{"compound": "NbAs", "space_group": "I41md", "system": "-2.25% uniaxial strain along [110]", "method": "LAK", "volume [Å³/atom]": 18, "observed": "unstrained NbAs (I41md): volume 17.39 Å³/atom (diffraction)"}
{"compound": "Y₂GeBr₂", "space_group": "P-3m1", "method": "r2SCAN+D3(BJ)", "volume [Å³/atom]": 29}
{"compound": "C2N4O4Te3", "space_group": "C2/c", "system": "+2% uniaxial strain along [100]", "method": "r2SCAN+D3(BJ)", "volume [Å³/atom]": 18}
{"compound": "AsCl₃", "space_group": "R-3", "system": "P = 3 GPa", "method": "rev-vdW-DF2", "volume [Å³/atom]": 23}
{"compound": "TaNbPd", "space_group": "P4/nmm", "method": "r2SCAN meta-GGA", "volume [Å³/atom]": 17}
{"compound": "C₂₈H₁₆N₂", "space_group": "C2/c", "system": "P = 1.5 GPa", "method": "rVV10", "volume [Å³/atom]": 9, "observed": "C28H16N2 (C2/c) at ambient pressure: volume 10.38 Å³/atom (190 K, diffraction)"}
{"compound": "alpha-As", "system": "under uniaxial strain of -1% in the [1-100] direction", "method": "DFT-LDA", "volume [Å³/atom]": 20, "observed": "unstrained As (R-3m): volume 21.30 Å³/atom (4 K, diffraction)"}
{"compound": "Cu₂WO₅", "space_group": "C2/m", "method": "DFT (PBEsol)", "remark": "doubtful", "volume [Å³/atom]": 13}
{"compound": "In₂AlGa₂P₄As", "space_group": "Cm", "system": "under uniaxial strain of +2.4% in the [100] direction", "method": "DFT (PBEsol)", "volume [Å³/atom]": 23}
{"compound": "MnOs₄Co₂Pd", "space_group": "I4/mmm", "method": "DFT (PBEsol)", "volume [Å³/atom]": 13}
{"compound": "Nb3Ti2Mo2", "space_group": "R-3m", "method": "r2SCAN meta-GGA", "volume [Å³/atom]": 17}
{"compound": "BiSbSeTe₂", "space_group": "C2", "system": "P = 2 GPa", "method": "optB88-vdW", "volume [Å³/atom]": 32}
{"compound": "Sc₂Ti₂Ni₇Pd₅", "space_group": "I-42m", "system": "-1.5% (001) biaxial strain", "method": "DFT (PBEsol)", "volume [Å³/atom]": 13}
{"compound": "Rb4AuI2Cl", "space_group": "Imma", "method": "r2SCAN meta-GGA", "volume [Å³/atom]": 45}
{"compound": "MgCdH4F8", "space_group": "F222", "method": "DFT (PBEsol)", "volume [Å³/atom]": 9}
{"compound": "Co₂Au₃In₂Bi", "space_group": "Pmm2", "method": "PET-OMat-S (machine-learned potential)", "volume [Å³/atom]": 20}